Computed values

Experiment gives unstrained Te (P3221) a highest zone-centre phonon of 141 cm⁻¹ (Raman at room temperature). At the PBE+D3(BJ) level, trigonal Te (+1.5% biaxial strain in the (10-10) plane) (remark: without LO-TO splitting) shows a highest phonon wavenumber at q = 0 (without LO–TO splitting) of 125 cm-1. According to DFT-PBEsol, trigonal ordered Sn₀.₂₅Si₀.₇₅ (P3m1) (remark: without LO-TO splitting) has a highest phonon wavenumber at q = 0 (without LO–TO splitting) of 457 cm-1. According to PBE+D3(BJ), trigonal MoSeTe (P3̄m1) (+3% biaxial strain in the (0001) plane, other dimensions held) (remark: without LO-TO splitting) has a highest phonon wavenumber at q = 0 (without LO–TO splitting) of 313 cm-1. According to DFT-PBEsol, SnC7 (P-43m) (remark: without LO-TO splitting) has a highest phonon wavenumber at q = 0 (without LO–TO splitting) of 1163 cm-1. According to rigid-ion Morse (force field), tetragonal MgAl₂TiO₆ (P4/mmm) (remark: without LO-TO splitting) has a highest phonon wavenumber at q = 0 (without LO–TO splitting) of 872 cm-1. At the GFN1-xTB (tight binding) level, cubic Si₃C₅ (P4̄3m) (remark: without LO-TO splitting) shows a highest phonon wavenumber at q = 0 (without LO–TO splitting) of 827 cm-1. At the DFT-r2SCAN level, a sheet of BN (remark: without LO-TO splitting) shows a highest phonon wavenumber at q = 0 (without LO–TO splitting) of 1362 cm-1. At the DFT-PBEsol level, orthorhombic ordered Hf₀.₅Zr₀.₂₅Ti₀.₂₅O₂ (C222) (+1.5% biaxial strain in the (001) plane, other dimensions held) (remark: without LO-TO splitting) shows a highest phonon wavenumber at q = 0 (without LO–TO splitting) of 790 cm-1. Experimentally, CdS (F-43m) has a highest zone-centre phonon of 246 cm⁻¹ (film, 4.1 nm, 100 K, in situ resonant Raman). At the DFT-r2SCAN level, wurtzite CdS (P6₃mc) (remark: without LO-TO splitting) shows a highest phonon wavenumber at q = 0 (without LO–TO splitting) of 295 cm-1. At the DFT-PBEsol level, pyrochlore Lu₂Hf₂O₇ (Fd3̄m) (remark: without LO-TO splitting) shows a highest phonon wavenumber at q = 0 (without LO–TO splitting) of 795 cm-1. At the PET-OMAD-S (machine-learned potential) level, Al4AsSb3 (I-42m) (remark: without LO-TO splitting) shows a highest phonon wavenumber at q = 0 (without LO–TO splitting) of 343 cm-1. At the SevenNet-0 (machine-learned potential) level, orthorhombic ordered Hf₀.₅Ti₀.₅MoN₂ (Pmm2) (remark: without LO-TO splitting) shows a highest phonon wavenumber at q = 0 (without LO–TO splitting) of 544 cm-1. According to DFT-r2SCAN, ScInN2 (P4/mmm) (remark: without LO-TO splitting) has a highest phonon wavenumber at q = 0 (without LO–TO splitting) of 527 cm-1. When CsBr (Pm-3m) is measured, the highest zone-centre phonon is 76.39 cm⁻¹ (measured phonon dispersion). According to WC, rock-salt CsBr (Fm3̄m) (remark: without LO-TO splitting) has a highest phonon wavenumber at q = 0 (without LO–TO splitting) of 70 cm-1. When WSSe (Janus 2H-type monolayer, P3m1) is measured, the highest zone-centre phonon is 420 cm⁻¹ (monolayer, 298 K, Raman). According to PBE+D3(BJ), rhombohedral WSSe (R3m) (at 3 GPa) (remark: without LO-TO splitting) has a highest phonon wavenumber at q = 0 (without LO–TO splitting) of 421 cm-1. According to PET-OMAD-S (machine-learned potential), trigonal Mg₃Sb₂ (P3̄m1) (remark: without LO-TO splitting) has a highest phonon wavenumber at q = 0 (without LO–TO splitting) of 243 cm-1. At the SevenNet-0 (machine-learned potential) level, orthorhombic CoCuSn₂ (Pnnm) (remark: without LO-TO splitting) shows a highest phonon wavenumber at q = 0 (without LO–TO splitting) of 229 cm-1. According to SevenNet-l3i5 (machine-learned potential), WC-type VN (remark: without LO-TO splitting) has a highest phonon wavenumber at q = 0 (without LO–TO splitting) of 486 cm-1. Measurements on unstrained LaNbO4 (monoclinic fergusonite, C2/c) find a highest zone-centre phonon of 803.4 cm⁻¹ (powder, 300 K, Raman spectroscopy). At the PET-MAD-S 1.6+D3(BJ) (machine-learned potential) level, LaNbO4 (I41/a) (+1.5% biaxial strain in the (001) plane) (remark: without LO-TO splitting) shows a highest phonon wavenumber at q = 0 (without LO–TO splitting) of 754 cm-1. At the vdW-DF-cx level, orthorhombic Ga₂AlSb₃ (Imm2) (+3% uniaxial strain along [100]) (remark: without LO-TO splitting) shows a highest phonon wavenumber at q = 0 (without LO–TO splitting) of 305 cm-1. At the DFT-PBEsol level, L12 TiPt₃ (Pm3̄m) (-2.4% biaxial strain in the (001) plane) (remark: without LO-TO splitting) shows a highest phonon wavenumber at q = 0 (without LO–TO splitting) of 199 cm-1. At the SevenNet-l3i5 (machine-learned potential) level, orthorhombic ordered Ge₀.₃₇₅Si₀.₆₂₅ (Amm2) (remark: without LO-TO splitting) shows a highest phonon wavenumber at q = 0 (without LO–TO splitting) of 437 cm-1. According to MACE-MPA-0 (machine-learned potential), NaCl-type SnAs (remark: without LO-TO splitting) has a highest phonon wavenumber at q = 0 (without LO–TO splitting) of 90 cm-1. At the DFT-r2SCAN level, cubic LiPd₂As (Fm3̄m) (remark: without LO-TO splitting) shows a highest phonon wavenumber at q = 0 (without LO–TO splitting) of 350 cm-1. At the SevenNet-0 (machine-learned potential) level, tetragonal Pt₈Ga₂Te (P4/mmm) (remark: without LO-TO splitting) shows a highest phonon wavenumber at q = 0 (without LO–TO splitting) of 154 cm-1. Experiment gives InAs (P63mc) a highest zone-centre phonon of 217.2 cm⁻¹ (nanostructure, 78 K, Raman scattering). According to PET-OMAD-S (machine-learned potential), wurtzite InAs (-1.5% biaxial strain in the (0001) plane) (remark: without LO-TO splitting) has a highest phonon wavenumber at q = 0 (without LO–TO splitting) of 215 cm-1. At the DFT-PBEsol level, TaN (P63/mmc) (remark: without LO-TO splitting) shows a highest phonon wavenumber at q = 0 (without LO–TO splitting) of 676 cm-1. According to PET-OMat-S (machine-learned potential), tetragonal MnRuGa₂ (P4/mmm) (remark: without LO-TO splitting) has a highest phonon wavenumber at q = 0 (without LO–TO splitting) of 218 cm-1. According to MACE-MPA-0 (machine-learned potential), rhombohedral Mg₂TiGeO₆ (R3) (remark: without LO-TO splitting) has a highest phonon wavenumber at q = 0 (without LO–TO splitting) of 684 cm-1. According to DFT-PBEsol, a two-dimensional crystal of AgBiCl₄ (remark: without LO-TO splitting) has a highest phonon wavenumber at q = 0 (without LO–TO splitting) of 240 cm-1. According to DFT-PBEsol, AgAuS (Cmcm) (remark: without LO-TO splitting) has a highest phonon wavenumber at q = 0 (without LO–TO splitting) of 301 cm-1. At the DFT-PBE level, tetragonal Sn₂CGe (P4̄m2) (remark: without LO-TO splitting) shows a highest phonon wavenumber at q = 0 (without LO–TO splitting) of 449 cm-1.